Formula	Space group	System	experiment	Method	Result
CaSrTiZrO6	F-43m	-	-	PBEsol	volume 12.7 Å³/atom
GeFe2O4	Fd-3m	at 12 GPa	GeFe2O4 (Fd-3m): ordered moment = 4.05 μB (for Fe, the largest amplitude of a modulated moment, at 1.8 K, by neutron diffraction, on a powder)	PBE	near-Fermi-level density of states (DOS, window half-width ≈ 0.4 eV) 0.444 states/eV per atom; DOS spin polarization near EF -99.18 %; maximum site-projected spin moment 3.373 μ_B
Nb2TiRuO8	P2/m	-	-	PBE	volume 11.4 Å³/atom
Ni3Cu3Sn2	Pm	-3% [001] uniaxial strain, lateral dimensions fixed	-	PBE	average nearest-neighbor distance 2.548 angstrom; distance from tin to the closest atom in its first coordination shell 2.623 angstrom; maximum distance from Sn to its first-shell neighbors 2.754 angstrom